Al3Ga2N5 (space group I-4m2) by SevenNet-l3i5 (machine-learned potential) (remark: without LO-TO splitting) => highest-frequency Γ mode without LO–TO splitting 788 cm^-1
C4H8I4Sn (space group P-421c), at p = 1.5 GPa by r²SCAN+D3(BJ) (remark: without LO-TO splitting) => highest-frequency Γ mode without LO–TO splitting 3181 cm^-1
RhFeP2 (space group P21/m) by PET-OMat-S (machine-learned potential) (remark: without LO-TO splitting) => highest-frequency Γ mode without LO–TO splitting 445 cm^-1
GaB2NSb2 (space group P3m1) by HSE06 (remark: without LO-TO splitting) => highest-frequency Γ mode without LO–TO splitting 881 cm^-1
CO2 (space group Pa-3), at 2 GPa by SevenNet-l3i5+D3(BJ) (machine-learned potential) (remark: without LO-TO splitting) => highest-frequency Γ mode without LO–TO splitting 2370 cm^-1 [observed: CO2 (alpha-CO2 (cubic), Pa-3): highest zone-centre phonon 2344 cm⁻¹ (film, 65 K, infrared transmission spectroscopy)]
TiWPt2Al4 (space group Pmm2) by EAM (force field) (remark: without LO-TO splitting) => highest-frequency Γ mode without LO–TO splitting 296 cm^-1
KMgAsO4 (space group I-4) by HSE06 (remark: without LO-TO splitting) => highest-frequency Γ mode without LO–TO splitting 914 cm^-1
LuNdO2 (space group R-3m) by SevenNet-0 (machine-learned potential) (remark: without LO-TO splitting) => highest-frequency Γ mode without LO–TO splitting 491 cm^-1
CCl3F3Si (space group C2/m), at 2 GPa by rVV10 (remark: without LO-TO splitting) => highest-frequency Γ mode without LO–TO splitting 1143 cm^-1
BaScLiTe3 (space group P21/m) by PET-MAD-S 1.6+D3(BJ) (machine-learned potential) (remark: without LO-TO splitting) => highest-frequency Γ mode without LO–TO splitting 365 cm^-1
TlTe (thallium monotelluride) (space group I4/mcm), keeping the TlSe lattice by MACE-MPA-0 (machine-learned potential) (remark: without LO-TO splitting) => highest-frequency Γ mode without LO–TO splitting 146 cm^-1
BaSrSc4O8 (space group P-31m) by SG4 (remark: without LO-TO splitting) => highest-frequency Γ mode without LO–TO splitting 801 cm^-1
SrPbV2O8 (space group P-3) by PET-MAD-S 1.6+D3(BJ) (machine-learned potential) (remark: without LO-TO splitting) => highest-frequency Γ mode without LO–TO splitting 982 cm^-1
Y2Pd2O5 (space group P42/m) by PBEsol (remark: without LO-TO splitting) => highest-frequency Γ mode without LO–TO splitting 609 cm^-1
TaRhCoZn (space group I-4m2) by SevenNet-0 (machine-learned potential) (remark: without LO-TO splitting) => highest-frequency Γ mode without LO–TO splitting 182 cm^-1
C3H5AuClN (space group P21/m), at p = 2 GPa by r²SCAN+D3(BJ) (remark: without LO-TO splitting) => highest-frequency Γ mode without LO–TO splitting 3164 cm^-1
CeLi2Au3 (space group P4/mmm) by SevenNet-l3i5 (machine-learned potential) (remark: without LO-TO splitting) => highest-frequency Γ mode without LO–TO splitting 346 cm^-1
H2Hg2O3 (space group P-3m1) by LDA (remark: without LO-TO splitting) => highest-frequency Γ mode without LO–TO splitting 3472 cm^-1
Mg5Pd4Pt (space group P4/mmm) by MACE-MPA-0 (machine-learned potential) (remark: doubtful: it relaxed to a cell whose proportions differ from the given one's by over 8%; without LO-TO splitting) => highest-frequency Γ mode without LO–TO splitting 290 cm^-1
AuGaCl4 (space group I-4) by PBEsol (remark: without LO-TO splitting) => highest-frequency Γ mode without LO–TO splitting 369 cm^-1
SnCd3STe3 (space group P3m1) by PET-OMat-S (machine-learned potential) (remark: without LO-TO splitting) => highest-frequency Γ mode without LO–TO splitting 221 cm^-1
Sr2YO3F (space group P4/nmm) by SevenNet-0+D3(BJ) (machine-learned potential) (remark: without LO-TO splitting) => highest-frequency Γ mode without LO–TO splitting 608 cm^-1
Fe2Mn5 (space group Immm) by MACE-MPA-0 (machine-learned potential) (remark: without LO-TO splitting) => highest-frequency Γ mode without LO–TO splitting 211 cm^-1
La2ScAlSe6 (space group Fm-3m) by PET-OMat-S (machine-learned potential) (remark: without LO-TO splitting) => highest-frequency Γ mode without LO–TO splitting 335 cm^-1
Cd3Mg2Se4Te (space group Imm2) by SevenNet-l3i5+D3(BJ) (machine-learned potential) (remark: without LO-TO splitting) => highest-frequency Γ mode without LO–TO splitting 289 cm^-1
rock-salt ScN (space group Fm-3m), +1% biaxial strain in the (001) plane by PBEsol (remark: without LO-TO splitting) => highest-frequency Γ mode without LO–TO splitting 324 cm^-1 [observed: ScN (Fm-3m): highest zone-centre phonon 340.7 cm⁻¹ (film, spectroscopic ellipsometry)]
Co4Ga3Al (space group R-3m) by PBEsol (remark: without LO-TO splitting) => highest-frequency Γ mode without LO–TO splitting 337 cm^-1
MnFePt4Ga2 (space group P4/mmm) by MACE-MPA-0 (machine-learned potential) (remark: without LO-TO splitting) => highest-frequency Γ mode without LO–TO splitting 226 cm^-1
Fe2PtAu3Ir2 (space group Pmmm) by MACE-MPA-0 (machine-learned potential) (remark: without LO-TO splitting) => highest-frequency Γ mode without LO–TO splitting 174 cm^-1
Pt2Pb3 (space group P-3m1) by HSE06 (remark: without LO-TO splitting) => highest-frequency Γ mode without LO–TO splitting 119 cm^-1
MnIr3Pd (space group Imm2) by MACE-MPA-0 (machine-learned potential) (remark: not the ground state; without LO-TO splitting) => highest-frequency Γ mode without LO–TO splitting 209 cm^-1
Fe3Co3Mn2 (space group Fmmm) by SevenNet-l3i5 (machine-learned potential) (remark: without LO-TO splitting) => highest-frequency Γ mode without LO–TO splitting 321 cm^-1